Q: What does PET-OMat-S (machine-learned potential) give for NiPtCu (P3m1)?
A: The elastic constant C44 is 60.81 GPa, the polycrystalline Poisson's ratio ν (Hill average) is 0.318, the isotropic aggregate VP is 4.696 km s⁻¹, the transverse acoustic velocity vT in polycrystalline form is 2.425 km s⁻¹ and the Debye temperature from elastic constants is 343.8 K.

Q: What does rVV10 give for trigonal AlB2N3 (P3m1)?
A: The elastic constant C44 is 5.40 GPa and the polycrystalline Poisson's ratio ν (Hill average) is 0.245.

Q: What does GGA-PBEsol give for tetragonal In2BP2As (I-4m2)?
A: The elastic constant C44 is 38.01 GPa, the polycrystalline Poisson's ratio ν (Hill average) is 0.322, the calculated Vickers hardness (empirical relation) is 4.880 GPa, the isotropic aggregate VP is 4.951 km s⁻¹, the transverse acoustic velocity vT in polycrystalline form is 2.539 km s⁻¹ and the Debye temperature from elastic constants is 307.7 K.

Task: estimate the SevenNet-0 (machine-learned potential) result for trigonal manganese germanium nitride (MnGeN2) (P3m1) (remark: not the ground state).
Answer: elastic constant C44 34.92 GPa, polycrystalline Poisson's ratio ν (Hill average) 0.292, isotropic aggregate VP 5.201 km s⁻¹, transverse acoustic velocity vT in polycrystalline form 2.819 km s⁻¹ and Debye temperature from elastic constants 407.2 K

Q: What does SevenNet-0 (machine-learned potential) give for WC-type niobium nitride (P-6m2)?
A: The elastic constant C44 is 144.2 GPa, the polycrystalline Poisson's ratio ν (Hill average) is 0.292, the isotropic aggregate VP is 8.057 km s⁻¹, the transverse acoustic velocity vT in polycrystalline form is 4.364 km s⁻¹ and the Debye temperature from elastic constants is 650.2 K.
Experiment gives NbN (hexagonal epsilon-NbN, P63/mmc) a Poisson's ratio of 0.272 (ceramic, 300 K, ultrasonic interferometry), a longitudinal speed of sound of 8.77 km/s (ceramic, 300 K, ultrasonic interferometry) and a transverse speed of sound of 4.91 km/s (ceramic, 300 K, ultrasonic interferometry). Experiment gives NbN (phase not stated) a Debye temperature of 309 K.

Task: estimate the LDA result for rhombohedral In2GaAlSb4 (R3m).
Answer: elastic constant C44 23.84 GPa, polycrystalline Poisson's ratio ν (Hill average) 0.278, calculated Vickers hardness (empirical relation) 3.962 GPa, isotropic aggregate VP 3.950 km s⁻¹, transverse acoustic velocity vT in polycrystalline form 2.191 km s⁻¹ and Debye temperature from elastic constants 231.6 K

Task: estimate the SevenNet-l3i5 (machine-learned potential) result for greenockite (cadmium sulphide).
Answer: elastic constant C44 13.08 GPa, polycrystalline Poisson's ratio ν (Hill average) 0.371, isotropic aggregate VP 4.002 km s⁻¹, transverse acoustic velocity vT in polycrystalline form 1.815 km s⁻¹ and Debye temperature from elastic constants 205.0 K
In the lab, it shows a C44 of 14.9 GPa (hexagonal, single crystal, 298 K), a Poisson's ratio of 0.38 (hexagonal, 293 K, polycrystal average from single-crystal data), a longitudinal speed of sound of 4.24 km/s (wurtzite), a transverse speed of sound of 1800 m/s, or 1.8 km/s (hexagonal, point group 6mm, single crystal, shear mode) and a Debye temperature of 210 K (300 K).

Task: estimate the GGA-PBE result for Rh (Fd-3m).
Answer: elastic constant C44 91.22 GPa, largest on-site spin moment 0.828 μB, polycrystalline Poisson's ratio ν (Hill average) 0.327, isotropic aggregate VP 5.164 km s⁻¹, transverse acoustic velocity vT in polycrystalline form 2.619 km s⁻¹ and Debye temperature from elastic constants 353.7 K
Experimentally, Rh (Fm-3m) has a Poisson's ratio of 0.27, a transverse speed of sound of 3470 m/s and a Debye temperature of 478 K (calorimetric, low-temperature limit). Experimentally, Rh (fcc, Fm-3m) has a longitudinal speed of sound of 6194 m/s, or 6.194 km/s.